Simulation summary

| Crystal | Space group | Case | Theory | Result | experimental value |
|---|---|---|---|---|---|
| TaVMo$_{2}$P$_{4}$ | Pmm2, #25 | - | PBEsol | energy of formation -0.85 eV per atom | - |
| MgGeO$_{3}$ | R32, #155 | under 2 GPa | PBE | static permittivity 11.8 | MgGeO3 (Pbca) at ambient pressure: static permittivity = 6.8 (polycrystal, microwave dielectric measurement) |